Simulation summary

Formula  Space group  Functional  Remark  Magnetic moment [μB/atom]  measured
CuFeO2  R-3  r²SCAN+U  -  0.0  CuFeO2 (delafossite, rhombohedral, R-3m): saturation moment per atom 1.25 μB (powder, in a saturating field, 8 K, pulsed-field magnetization)
SrCl2  Pnnm  r2SCAN  -  0.0  -
Cd4TlBiAs4  P2/m  r²SCAN+rVV10  -  0.0  -
chalcopyrite MgSiP2  I-42d  r²SCANh  -  0.0  -
SrNi4Si  Cccm  r2SCAN  -  0.0  -
Zn4InP5  P-1  r²SCAN+rVV10  -  0.0  -
Sr2LaSi  I4/mmm  r2SCAN  -  0.0  -
Sn2VO3(BO3)  P1  r²SCAN+rVV10  -  0.0  -
Ti2Ni2In  P4/mbm  r2SCAN  -  0.0  -
NbPdZn2  Fm-3m  r2SCAN  -  0.0  -
GdCu3O3  P63/mmc  r2SCAN  -  0.1  -
Ir2AsO5  P21/c  r²SCAN+rVV10  the magnetic order is undecided  0.0  -
Ba3YN3  Cmc21  r²SCAN+rVV10  -  0.0  -
CoO2  Ia-3  r²SCAN+U  -  0.0  -
BiMo2O7(O3)  P21/m  r²SCAN+rVV10  the magnetic order is undecided  0.1  -
FrFe2Cl7  C2/c  r²SCAN+U  -  0.0  -